First-principles data

* cubic MnFe2Si [Fm-3m]: DFT (PBEsol) unit cell dimension a 5.520 Å, ρ 7.688 g/cm3, mean distance to the closest neighbouring atom 2.390 Å, smallest first-neighbour distance of silicon 2.390 Å, longest center-to-vertex distance in the Si coordination polyhedron 2.390 Å; vs experiment: a = 5.669 Å (X-ray diffraction)
* bcc lithium: DFT (PBEsol) unit cell dimension a 3.426 Å, ρ 0.573 g/cm3, mean distance to the closest neighbouring atom 2.967 Å; vs experiment: a = 3.509 Å (bcc, 293 K), density = 0.53 g/cm³ (bcc, 298 K)
* Cd4Se3Te [P3m1], +1.5% uniaxial strain along [0001]: r2SCAN meta-GGA unit cell dimension a 4.394 Å, c 14.62 Å, ρ 5.528 g/cm3, mean distance to the closest neighbouring atom 2.687 Å, smallest first-neighbour distance of selenium 2.663 Å, longest center-to-vertex distance in the Se coordination polyhedron 2.683 Å
* tetragonal CdPbS2 [P4/mmm], at 4 GPa: DFT (PBE) unit cell dimension a 4.004 Å, c 5.649 Å, ρ 7.036 g/cm3, mean distance to the closest neighbouring atom 2.824 Å
* Zn2SeTe [P3m1], -0.75% biaxial strain in the (11-20) plane: DFT (PBE) unit cell dimension a 4.194 Å, c 6.863 Å, ρ 5.321 g/cm3, mean distance to the closest neighbouring atom 2.525 Å, smallest first-neighbour distance of tellurium 2.617 Å, longest center-to-vertex distance in the Te coordination polyhedron 2.664 Å
* tetragonal GeBiSbTe4 [I-4m2], at 1 GPa: DFT (PBE) unit cell dimension a 6.139 Å, c 12.04 Å, ρ 6.690 g/cm3, mean distance to the closest neighbouring atom 3.022 Å, smallest first-neighbour distance of antimony 3.058 Å, longest center-to-vertex distance in the Sb coordination polyhedron 3.072 Å
* monoclinic In2GaAl2As5 [Cm]: DFT (PBEsol) unit cell dimension a 13.68 Å, b 4.126 Å, c 10.12 Å, ρ 4.864 g/cm3, mean distance to the closest neighbouring atom 2.490 Å, conventional-cell β 119.5 °
* tetragonal Ba3HfTi2O9 [P4mm], (001) in-plane biaxial strain of -1.2%: DFT (PBE) unit cell dimension a 4.047 Å, c 12.57 Å, ρ 6.695 g/cm3, mean distance to the closest neighbouring atom 2.140 Å, smallest first-neighbour distance of oxygen 1.844 Å, longest center-to-vertex distance in the O coordination polyhedron 2.216 Å
* orthorhombic GaB2N2P [Amm2]: r²SCAN+rVV10 unit cell dimension a 6.802 Å, b 2.934 Å, c 15.69 Å, ρ 3.188 g/cm3, mean distance to the closest neighbouring atom 1.577 Å
* rhombohedral TaNb2C3 [R32]: DFT (PBEsol) unit cell dimension a 5.240 Å, c 8.579 Å, ρ 9.837 g/cm3, mean distance to the closest neighbouring atom 2.253 Å, smallest first-neighbour distance of niobium 2.253 Å, longest center-to-vertex distance in the Nb coordination polyhedron 2.265 Å
* orthorhombic AsTaF8 [Cmmm], at 1.5 GPa: PBE+D3(BJ) unit cell dimension a 5.757 Å, b 7.141 Å, c 6.777 Å, ρ 4.861 g/cm3, mean distance to the closest neighbouring atom 1.905 Å
* monoclinic AgCuCr2Se4 [Cm], (001) in-plane biaxial strain of +1%: DFT-LDA unit cell dimension a 13.24 Å, b 3.684 Å, c 6.288 Å, ρ 6.496 g/cm3, mean distance to the closest neighbouring atom 2.425 Å, smallest first-neighbour distance of selenium 2.361 Å
* rhombohedral Rb2Ni3TiF12 [R-3m]: PBE+U unit cell dimension a 7.301 Å, c 18.61 Å
* hexagonal tantalum diselenide [P63/mmc], at 1 GPa: PBE+D3(BJ) unit cell dimension a 3.412 Å, c 12.52 Å, ρ 8.918 g/cm3, mean distance to the closest neighbouring atom 2.591 Å, smallest first-neighbour distance of tantalum 2.591 Å, longest center-to-vertex distance in the Ta coordination polyhedron 2.591 Å; vs experiment: TaSe2 (2H, P63/mmc) at ambient pressure: a = 3.43, c = 12.71 Å, density = 8.66 g/cm³
* 2H-silicon carbide, at 5 GPa: DFT (PBE) unit cell dimension a 3.069 Å, c 5.036 Å, ρ 3.242 g/cm3, mean distance to the closest neighbouring atom 1.879 Å, smallest first-neighbour distance of silicon 1.879 Å, longest center-to-vertex distance in the Si coordination polyhedron 1.892 Å; vs experiment: SiC (2H wurtzite, P63mc) at ambient pressure: density = 3.2 g/cm³ (single crystal, X-ray density, X-ray diffraction); SiC (α, wurtzite, P63mc) at ambient pressure: a = 3.081, c = 5.039 Å
* Cd2OS [P3m1], +2.4% biaxial strain in the (0001) plane: DFT (PBEsol) unit cell dimension a 3.923 Å, c 6.149 Å, ρ 5.530 g/cm3, mean distance to the closest neighbouring atom 2.284 Å, smallest first-neighbour distance of cadmium 2.179 Å, longest center-to-vertex distance in the Cd coordination polyhedron 2.525 Å
* trigonal barium cadmium tantalate [P-3m1]: DFT (PBE) unit cell dimension a 5.941 Å, c 7.345 Å, ρ 7.621 g/cm3, mean distance to the closest neighbouring atom 2.198 Å; vs experiment: a = 5.88, c = 7.21 Å (powder XRD)
* ScNbO4 [P-4m2]: DFT (PBE) unit cell dimension a 3.516 Å, c 5.266 Å, ρ 5.149 g/cm3, mean distance to the closest neighbouring atom 2.015 Å, smallest first-neighbour distance of scandium 2.056 Å, longest center-to-vertex distance in the Sc coordination polyhedron 2.056 Å
* orthorhombic MgCdHF3 [Cmcm], at 3 GPa: DFT (PBEsol) unit cell dimension a 6.870 Å, b 6.377 Å, c 6.587 Å, ρ 4.482 g/cm3, mean distance to the closest neighbouring atom 1.880 Å, smallest first-neighbour distance of hydrogen 1.760 Å
* orthorhombic TiMn3Ag2O8 [Cmc21]: PBE+U unit cell dimension a 5.869 Å, b 11.62 Å, c 9.994 Å
* trigonal TiSn2S3Se3 [P3m1], (0001) in-plane biaxial strain of -2.4%: r²SCAN+D3(BJ) unit cell dimension a 3.568 Å, c 18.35 Å, ρ 5.075 g/cm3, mean distance to the closest neighbouring atom 2.559 Å, smallest first-neighbour distance of titanium 2.554 Å, longest center-to-vertex distance in the Ti coordination polyhedron 2.555 Å
* tetragonal KMgSb [P4/nmm]: DFT (PBE) unit cell dimension a 4.840 Å, c 8.346 Å, ρ 3.145 g/cm3, mean distance to the closest neighbouring atom 3.177 Å; vs experiment: a = 4.812, c = 8.202 Å
* TiSi2O6 [C222], -1.5% biaxial strain in the (001) plane: DFT (PBEsol) unit cell dimension a 5.078 Å, b 9.292 Å, c 5.934 Å, ρ 2.372 g/cm3, mean distance to the closest neighbouring atom 1.640 Å, smallest first-neighbour distance of titanium 1.797 Å
* trigonal Ni4Cu5Sn3 [P3m1]: DFT (PBEsol) unit cell dimension a 4.207 Å, c 10.32 Å, ρ 9.541 g/cm3, mean distance to the closest neighbouring atom 2.541 Å